Simulation summary

Calculations on La6Ga11NbO28 in C2 with r2SCAN yield a non-SOC r2SCAN band gap of 3.93 eV. Measurements on La3Ga5.5Nb0.5O14 (Ca3Ga2Ge4O14 type, trigonal (also called orthorhombic in the paper), P321) find a band gap of 3.95 eV (powder, 300 K, UV-vis absorption).
With r2SCAN, we obtain for ZnInGaTe2S2 in P1 a non-SOC r2SCAN band gap of 1.70 eV.
With r2SCAN, we obtain for Bi2MoO6 in P4_2/mnm a non-SOC r2SCAN band gap of 1.05 eV. Experiment gives Bi2MoO6 (orthorhombic gamma phase (Aurivillius), Pca21) a band gap of 2.73 eV (powder, UV-Vis diffuse reflectance).
Calculations on Sr2HfO4 in Pbam with r2SCAN yield a non-SOC r2SCAN band gap of 3.96 eV.
With r2SCAN, we obtain for P4ON6 in Pnnm a non-SOC r2SCAN band gap of 5.12 eV.
With r2SCAN, we obtain for CsCaBiO3 in P21/m a non-SOC r2SCAN band gap of 2.84 eV.
Calculations on Cs2Be2S3 in C2/c with r2SCAN yield a non-SOC r2SCAN band gap of 3.85 eV.
With r2SCAN, we obtain for SrP2O6 in P21 a non-SOC r2SCAN band gap of 6.52 eV. Experiment gives SrP2O6 (amorphous) an optical gap of 6.8 eV (metaphosphate glass, thin sample, edge at 180 nm, VUV transmission edge).
With r2SCAN, we obtain for Na2CaGe in Pmmn a non-SOC r2SCAN band gap of 0.16 eV.
With r2SCAN, we obtain for RbKTiCl6 in P312 a non-SOC r2SCAN band gap of 2.63 eV.
With r2SCAN, we obtain for langbeinite-type Rb2Cd2Be3F12 a non-SOC r2SCAN band gap of 6.13 eV.
Calculations on KNaTiF6 in P312 with r2SCAN yield a non-SOC r2SCAN band gap of 5.63 eV.
With r2SCAN, we obtain for RhSbF6 in Fm-3m a non-SOC r2SCAN band gap of 1.92 eV.
With r2SCAN, we obtain for VHTe2 in R3m a non-SOC r2SCAN band gap of 0.88 eV.
With r2SCAN, we obtain for YS2Cl2 in P-1 a non-SOC r2SCAN band gap of 1.68 eV.
With r2SCAN, we obtain for TaPCl10 in P-1 a non-SOC r2SCAN band gap of 2.98 eV.